compound, space group, experiment, theory, result
Tl₃YSb₂S₆, "C2/m, no. 12", -, HSE06, calculated direct band gap 1.42 eV; calculated Eg (with SOC) 1.19 eV; calculated lowest direct energy gap with spin–orbit effects 1.27 eV
MnPtCl₆, "C2, no. 5", -, HSE06, calculated direct band gap 2.74 eV; calculated Eg (with SOC) 2.55 eV
ScPO4, Cmcm, "ScPO4 (I41/amd): optical gap = 7.0 eV (single crystal, excitonic)", HSE06, calculated direct band gap 5.62 eV; calculated Eg (with SOC) 5.43 eV
C7H12N4O5, P21, -, r2SCAN+rVV10, calculated direct band gap 4.13 eV
CoFeF₄, "Pnc2, no. 30", -, HSE06, calculated direct band gap 3.59 eV
RbKSr2Bi2, P4mm, -, HSE06, calculated direct band gap 1.27 eV; calculated Eg (with SOC) 0.83 eV; calculated lowest direct energy gap with spin–orbit effects 0.83 eV
CuAl₂O₄, "Cm, no. 8", -, HSE06, calculated direct band gap 0.81 eV
Cs2(N3)Br, P4/mbm, -, HSE06, calculated direct band gap 5.27 eV; calculated Eg (with SOC) 5.27 eV